Benchmark for YbMgPd (Pnma)

### Volume
| source | value | notes |
|---|---|---|
| r2SCAN | 21.51 Å³/atom | calculated |
| lab | 21.93 Å³/atom | diffraction |